ordered Hf1.5Ti0.5BiAs (P3m1, no. 156) by PET-OMAD-S (machine-learned potential) → compression modulus 106 GPa
intermetallic ZrPdCuIn (F-43m, no. 216), lattice parameters set to TiPdCuIn values by DFT-r2SCAN → compression modulus 206 GPa
Mo4Al (I4/m) by EAM (force field) → compression modulus 180 GPa
intermetallic Fe2Mn (P-3m1, no. 164) by DFT (LDA) → compression modulus 254 GPa
Ba3TiO5 (barium titanium oxide) (P-43m, no. 215) by DFT-PBEsol → compression modulus 76 GPa
vacancy-ordered double perovskite Rb2SnCl6, lattice parameters set to Cs2SnCl6 values by DFT-r2SCAN → compression modulus 7 GPa
Ti2N2Se (P-3m1), on the lattice of Ti2N2S by DFT-r2SCAN → compression modulus 213 GPa
intermetallic AuBi (P63/mmc, no. 194) by DFT-PBEsol → compression modulus 91 GPa
Ca3Ag2Zn2P4 (P-3m1) by PET-OMat-S (machine-learned potential) → compression modulus 64 GPa
Rh5Ni (Cmmm), on the lattice of Rh5Pt by SevenNet-0 (machine-learned potential) → compression modulus 202 GPa
Fe5BGe2 (I4/mcm, no. 140), lattice parameters set to Fe5BSi2 values by DFT-r2SCAN → compression modulus 250 GPa
ordered Cd0.6Hg0.4Se (Imm2, no. 44) by Stillinger-Weber (force field) → compression modulus 53 GPa
rock-salt LaN by DFT-HSE06 → compression modulus 135 GPa [expt.: bulk modulus = 135.5 GPa (powder, high-pressure XRD)]
intermetallic MnRuPt2Ni2 (P2/m, no. 10) by PET-OMat-S (machine-learned potential) → compression modulus 164 GPa
Hf2Pt2GaBi (P-4m2) by vdW-DF3-opt1 → compression modulus 143 GPa
Ca3Au2Mg2Sb4 (P-3m1) by MACE-MPA-0 (machine-learned potential) → compression modulus 46 GPa
CaCdO2 (P4/mmm) by DFT-PBEsol → compression modulus 128 GPa
Hf2TiS4Se2 (P3m1, no. 156) by PET-MAD-S 1.6+D3(BJ) (machine-learned potential) → compression modulus 38 GPa
InAlB2N4 (P3m1) by DFT-PBEsol → compression modulus 220 GPa
GaBN2 (P-4m2, no. 115) by DFT-r2SCAN → compression modulus 268 GPa
Sr4BaO5 (I4/m) by rigid-ion Morse (force field) → compression modulus 71 GPa
Rb2ReF6 (P-3m1) by DFT-PBEsol → compression modulus 26 GPa
Pb2WTiO6 (C2/m) by DFT-PBEsol → compression modulus 195 GPa
CaHfN2O8 (P-3, no. 147) by DFT-PBEsol → compression modulus 63 GPa
intermetallic Cd4IrAuIn2 (P-6m2, no. 187) by PET-MAD-S 1.6 (machine-learned potential) → compression modulus 90 GPa
CaZnGe (calcium zinc germanide) (P63/mmc, no. 194) by PET-OMAD-S (machine-learned potential) → compression modulus 53 GPa
ordered Hg0.5Zn0.5Te (P63mc, no. 186) by DFT-PBEsol → compression modulus 44 GPa
BeCdO2 (beryllium cadmium oxide) (I-42d, no. 122) by DFT-r2SCAN → compression modulus 151 GPa
ordered Cs0.5Rb1.5MgSn (Pm, no. 6) by PET-OMAD-S (machine-learned potential) → compression modulus 12 GPa
TiMnSe8 (titanium manganese selenide) (P422, no. 89) by MACE-MPA-0 (machine-learned potential) → compression modulus 27 GPa
Ga6NPAs4 (Pm, no. 6) by MACE-MPA-0 (machine-learned potential) → compression modulus 70 GPa
In2GaBP4 (I-42m, no. 121), lattice parameters set to In2GaBAs4 values by PET-OMAD-S (machine-learned potential) → compression modulus 47 GPa